When GaAl2N3 (space group P-3m1) (at p = 8 GPa) is calculated with MS-PBEl, the calculated min. direct gap is 4.633 eV. Measurements on GaAl2N3 (alloy, P63mc) find a band gap of 4.87 eV (film, optical transmittance and reflectance).